Calculated properties

β-tungsten monoboride (Cmcm) | r2SCAN+rVV10 | average DOS within approximately ±0.2 eV of the Fermi level 0.369 states/eV per atom | average Fermi velocity 7.041 10⁵ m/s
N2 Ta1 Zn1 (P4/mmm), on the lattice of MgTaN2 | rMS-RPBEl | average DOS within approximately ±0.2 eV of the Fermi level 0.199 states/eV per atom | average Fermi velocity 8.369 10⁵ m/s
Mn8 N1 (Fm-3m) | r2SCAN+SOC | average DOS within approximately ±0.2 eV of the Fermi level 0.928 states/eV per atom | highest spin magnetic moment among all atomic sites 3.860 μ_B | max. abs. orbital moment on a single atom 0.003 μ_B
BaMnP (P4/nmm) | HSEsol (remark: doubtful: it relaxed to a cell whose proportions differ from the given one's by over 8%) | average DOS within approximately ±0.2 eV of the Fermi level 0.171 states/eV per atom | spin polarization near the Fermi level -74.51 % | highest spin magnetic moment among all atomic sites 4.263 μ_B
Co1 Ge2 Zr1 (P4/nmm) | hybrid DFT (HSE06) | average DOS within approximately ±0.2 eV of the Fermi level 0.310 states/eV per atom | Hill-averaged shear modulus GH 94.64 GPa | Hill Young's modulus EH 232.1 GPa | single-crystal elastic constant C11 253.4 GPa | single-crystal elastic constant C12 93.56 GPa | single-crystal elastic constant C13 94.67 GPa
Cu1 Nb3 Ru4 (I4/mmm), -1.2% biaxial strain in the (001) plane | DFT (r2SCAN) | average DOS within approximately ±0.2 eV of the Fermi level 0.291 states/eV per atom | energy difference ΔE with respect to the unstrained lattice 5.225 meV atom⁻¹ | half-trace of the in-plane stress tensor (compression negative) -4.673 GPa
TiIrRhSn (I-4m2) | AM05 (remark: doubtful: the average over energy may be far from the value at the Fermi level itself, and can even change the other way) | average DOS within approximately ±0.2 eV of the Fermi level 0.457 states/eV per atom | average Fermi velocity 2.492 10⁵ m/s
B2 cobalt monosilicide, +1% uniaxial strain along [001] | DFT (r2SCAN) | average DOS within approximately ±0.2 eV of the Fermi level 0.460 states/eV per atom | average Fermi velocity 2.792 10⁵ m/s | spin polarization near the Fermi level -62.28 % | highest spin magnetic moment among all atomic sites 0.971 μ_B | energy difference ΔE with respect to the unstrained lattice 0.833 meV atom⁻¹ | σ (uniaxial, tension positive) 2.368 GPa
Ag1 Ba1 Ca1 Ir1 N1 (Imma) | AM05 | average DOS within approximately ±0.2 eV of the Fermi level 0.425 states/eV per atom
Co1 Ni3 Pt2 (P3m1) | LAK | average DOS within approximately ±0.2 eV of the Fermi level 0.775 states/eV per atom | spin polarization near the Fermi level -61.22 % | highest spin magnetic moment among all atomic sites 1.983 μ_B
C1 N1 V1 W1 (P3m1) | OFR2 | average DOS within approximately ±0.2 eV of the Fermi level 0.197 states/eV per atom | average Fermi velocity 2.727 10⁵ m/s
ScRhPtIn (I-4m2) | HSE12s | average DOS within approximately ±0.2 eV of the Fermi level 0.226 states/eV per atom | average Fermi velocity 9.006 10⁵ m/s
Ga3 Ru2 (I4/mmm), -0.75% uniaxial strain along [100] | HISS | average DOS within approximately ±0.2 eV of the Fermi level 0.227 states/eV per atom | energy difference ΔE with respect to the unstrained lattice 0.665 meV atom⁻¹ | σ (uniaxial, tension positive) -2.066 GPa
VO2 (vanadium dioxide) (Fm-3m) | rSCAN | average DOS within approximately ±0.2 eV of the Fermi level 0.629 states/eV per atom | average Fermi velocity 1.481 10⁵ m/s | spin polarization near the Fermi level 100 % | highest spin magnetic moment among all atomic sites 1.149 μ_B
Au1 In3 P4 (I-42m) | MS-PBEl | average DOS within approximately ±0.2 eV of the Fermi level 0.518 states/eV per atom
CaPdAlSi2 (I-4m2), +2.4% biaxial strain in the (100) plane | DFT (LDA) | average DOS within approximately ±0.2 eV of the Fermi level 0.225 states/eV per atom
Ag1 Cd1 Y2 (P4/mmm) | DFT (r2SCAN) | average DOS within approximately ±0.2 eV of the Fermi level 0.747 states/eV per atom | average Fermi velocity 3.762 10⁵ m/s
Pt1 Se6 Sn1 Ti1 (P3m1), +1.2% biaxial strain in the (0001) plane | rev-vdW-DF2 | average DOS within approximately ±0.2 eV of the Fermi level 0.266 states/eV per atom | energy difference ΔE with respect to the unstrained lattice 2.791 meV atom⁻¹ | half-trace of the in-plane stress tensor (compression negative) 1.520 GPa
C3 Nb4 Zr2 (P-3m1) | DFT-PBEsol | average DOS within approximately ±0.2 eV of the Fermi level 0.827 states/eV per atom
MgNi (P4/mmm) | r2SCAN-L | average DOS within approximately ±0.2 eV of the Fermi level 0.402 states/eV per atom | average Fermi velocity 5.539 10⁵ m/s
C1 N3 Nb2 Ti2 (Amm2) | HISS | average DOS within approximately ±0.2 eV of the Fermi level 0.355 states/eV per atom
fluorite-type nickel disilicide, +2% biaxial strain in the (001) plane | MS-PBEl | average DOS within approximately ±0.2 eV of the Fermi level 0.291 states/eV per atom | average Fermi velocity 6.498 10⁵ m/s | Drude ħω_p (rms average over x, y and z) 5.506 eV | Drude plasma frequency for light polarized in the basal plane 5.639 eV | ħω_p,c 5.228 eV | ⟨ρλ⟩ (orientational average) 13.17 10⁻¹⁶ Ω m²; vs experimental value: unstrained NiSi2 (Fm-3m): plasma energy = 4.6 eV (Drude fit to optical constants); unstrained NiSi2 (Fm-3m): plasma energy = 4.6 eV
Sc2Cd2C (R-3m) | DFT (r2SCAN) | average DOS within approximately ±0.2 eV of the Fermi level 0.534 states/eV per atom | Drude ħω_p (rms average over x, y and z) 4.171 eV | Drude plasma frequency for light polarized in the basal plane 4.519 eV | ħω_p,c 3.368 eV | ⟨ρλ⟩ (orientational average) 15.08 10⁻¹⁶ Ω m² | ρ0λ within the basal plane 13.62 10⁻¹⁶ Ω m²
Mo5 Ta2 (I4/mmm) | LAK | average DOS within approximately ±0.2 eV of the Fermi level 0.501 states/eV per atom
Ag5Sn (R32), +1.2% biaxial strain in the (10-10) plane | rVV10 | average DOS within approximately ±0.2 eV of the Fermi level 0.273 states/eV per atom
Pb2Si3 (R-3m) | hybrid DFT (HSE06) | average DOS within approximately ±0.2 eV of the Fermi level 0.028 states/eV per atom
Au3Cu5 (Cmmm), at 6 GPa | PBEsol+D3 | average DOS within approximately ±0.2 eV of the Fermi level 0.264 states/eV per atom
SrZn (R-3m) | optB88-vdW | average DOS within approximately ±0.2 eV of the Fermi level 0.896 states/eV per atom | average Fermi velocity 3.577 10⁵ m/s
Ga1 Ge1 N2 Ti4 (P-6m2) | DFT (r2SCAN) | average DOS within approximately ±0.2 eV of the Fermi level 0.457 states/eV per atom
Y2C (P63/mmc) | optPBE-vdW | average DOS within approximately ±0.2 eV of the Fermi level 0.961 states/eV per atom | total energy with respect to the R-3m structure 40.21 meV atom⁻¹
In5 N3 P2 (R-3m) | DFT (r2SCAN) | average DOS within approximately ±0.2 eV of the Fermi level 0.216 states/eV per atom | Hill-averaged shear modulus GH 56.36 GPa | Hill Young's modulus EH 147.2 GPa | single-crystal elastic constant C11 192.1 GPa | single-crystal elastic constant C12 108.2 GPa | single-crystal elastic constant C13 79.68 GPa
As1 Au1 Sr1 (P-6m2) | hybrid DFT (HSE06) | average DOS within approximately ±0.2 eV of the Fermi level 0.145 states/eV per atom